Calculated properties

According to PBE+D3(BJ), As on the S site (site 3 of 4) in WSSe (No. 156) (1 out of 12) has a calculated largest eigenvalue gap in the neighborhood of the Fermi level of 0.420 eV and a calculated energy gap between occupied and unoccupied states of 0.000 eV. As measured, WSSe (P3m1) has an optical gap of 1.9 eV (film, 1 layer, 0 K, photoluminescence). According to r²SCAN, Sb on the Se site in Pb4S3Se (No. 47) (1 out of 4) has a calculated largest eigenvalue gap in the neighborhood of the Fermi level of 0.230 eV and a calculated energy gap between occupied and unoccupied states of 0.000 eV. At the PBE+D3(BJ) level, MgZnO2 (Amm2) (under -0.5% of biaxial strain in the (10-10) plane) shows a calculated largest eigenvalue gap in the neighborhood of the Fermi level of 1.305 eV and a calculated energy gap between occupied and unoccupied states of 1.305 eV. Measurements on Mg0.5Zn0.5O (alloy) find a band gap of 4.5 eV (film). At the HSE06@PBE level, Li2SbNbO6 (No. 146) shows a calculated largest eigenvalue gap in the neighborhood of the Fermi level of 4.675 eV and a calculated energy gap between occupied and unoccupied states of 4.675 eV.